PBEsol run on TaIr2Cu in I4/mmm, No. 139, neutral Ta antisite on the Cu site, 32-atom cell finished: near-Fermi-level density of states (DOS, window half-width ≈ 0.4 eV) = 0.513 states/eV per atom
HSE06 run on CaMg5Ga2 in Immm, No. 71, Ge on the Ga site, 1 in 6 finished: near-Fermi-level density of states (DOS, window half-width ≈ 0.4 eV) = 0.309 states/eV per atom
HSE06 run on (1 1 0) Ge4C surface in C2/m, No. 12, 14.4 Å film finished: calculated lowest direct bandgap = 0.514 eV
HSE06 run on FeAlGe in P4_2/mmc, No. 131, Co on the Fe site, 1 in 8 finished: near-Fermi-level density of states (DOS, window half-width ≈ 0.4 eV) = 0.386 states/eV per atom
LDA run on CaPtAl3 in Fmm2, No. 42 finished: near-Fermi-level density of states (DOS, window half-width ≈ 0.4 eV) = 0.448 states/eV per atom
HSE12s run on (11-20) Pt2SnBi surface in P-6m2, No. 187, 8.5 Å film finished: calculated energy band gap = 0.00 eV
PBEsol run on coesite (SiO2) finished: atomic volume = 11.6 Å³/atom; vs experimental value: volume = 11.39 Å³/atom (diffraction)
HSE06 run on Sn3SbBi3 in P-1, No. 2, neutral Sn vacancy (site 2 of 3), 28-atom cell, from the pure elements (remark: doubtful: it includes the strain energy of another functional's geometry) finished: E_form = 0.37 eV
HSE06 run on (1 0 0) V7Pt surface in I4/mmm, No. 139, 8.4 Å film finished: near-Fermi-level density of states (DOS, window half-width ≈ 0.2 eV) = 0.677 states/eV per atom
rev-vdW-DF2 run on TaNb6Ru7 in P-1, No. 2, W on the Nb site (8-fold site), 1 in 12 finished: near-Fermi-level density of states (DOS, window half-width ≈ 0.4 eV) = 0.648 states/eV per atom
r2SCAN-L run on (1 0 0) BaAg2SiS2Te2 surface in C2, No. 5, 17.8 Å film (remark: doubtful: it includes the strain energy of another functional's geometry) finished: surface energy σ = 0.22 J/m2
r2SCAN run on (1 1 0) AuNiSb surface in F-43m, No. 216, 8.5 Å film finished: near-Fermi-level density of states (DOS, window half-width ≈ 0.2 eV) = 0.530 states/eV per atom